Computed values

| compound | symmetry | functional | result | observed |
|---|---|---|---|---|
| silver manganese fluoride (Ag3Mn2F7) | I4/mmm, tetragonal | r2SCAN+U | theoretical smallest direct band-gap energy E_g,dir 0.55 eV | - |
| (SeOCl2)(BrCl)2 | P1 | HSE06 | theoretical smallest direct band-gap energy E_g,dir 3.36 eV | - |
| Cs2PtXe2 | I-42d | HSE06 | theoretical smallest direct band-gap energy E_g,dir 1.68 eV | - |
| cesium bismuth fluoride (Cs3Bi2F9) | R-3m, rhombohedral | HSE06 | theoretical smallest direct band-gap energy E_g,dir 4.15 eV | - |
| NaNbO3 | R3c | HSE06 | theoretical smallest direct band-gap energy E_g,dir 4.37 eV; mass per unit volume 4.56 g/cm^3; ΔE vs. competing phases 12 meV/atom | NaNbO3 (Pbcm): smallest direct gap 4.45 eV (295 K, spectroscopic ellipsometry); NaNbO3 (orthorhombic, Pbcm): density 4.55 g/cm³ |
| CsRbAu2I6 | Cm | HSEsol | theoretical smallest direct band-gap energy E_g,dir 1.27 eV; mass per unit volume 5.59 g/cm^3; ΔE vs. competing phases 4 meV/atom | - |
| Pb2ZnWO6 | R3 | HSE06 | theoretical smallest direct band-gap energy E_g,dir 3.97 eV | - |
| BiTeF | P63mc, hexagonal | HSE06 | theoretical smallest direct band-gap energy E_g,dir 1.92 eV | - |